Simulation summary

compound	space group	system	theory	result	lab value
monoclinic InGa2Al2BAs6	Cm	-	HSE	computed band gap 0.82 eV	-
tetragonal MnNiCu2	I-4m2	-	GGA-PBEsol	lowest q = 0 optical phonon frequency ν_opt (minus sign if imaginary) 187.5 cm-1	-
tetragonal InBi	P4/nmm	-	r²SCAN+D3(BJ)	density of states within about 0.2 eV of the Fermi energy 0.250 states/eV per atom; average vF 7.156 10⁵ m/s	-
fergusonite LaNbO4	-	Gd-on-La substitution (Gd_La), 1 out of 4	r²SCAN	computed largest energy gap near the Fermi level 4.064 eV; computed electronic gap between occupied and empty levels 4.064 eV	undoped LaNbO4 (monoclinic fergusonite, C2/c): band gap 4.35 eV (powder, UV-vis diffuse reflectance)